According to rev-vdW-DF2, the (100) surface of Zr2Co2Sn (Cmmm) (5.8 Å film) has a work function of 4.2 eV.
According to PET-OMat-S (machine-learned potential), Mn (P6/mmm) has a volume of 11 Å³/atom. As measured, Mn (I-43m) has a volume of 12.20 Å³/atom (diffraction).
At the MACE-MPA-0 (machine-learned potential) level, MnAlSi (P4/nmm) shows a bulk modulus of 119 GPa.
According to r2SCAN, the (10-10) surface plane of Au-Cu-Sn compound AuCuSn2 (P-3m1) (11.0 Å film) has a density of states within about 0.2 eV of the Fermi level of 0.431 states/eV per atom.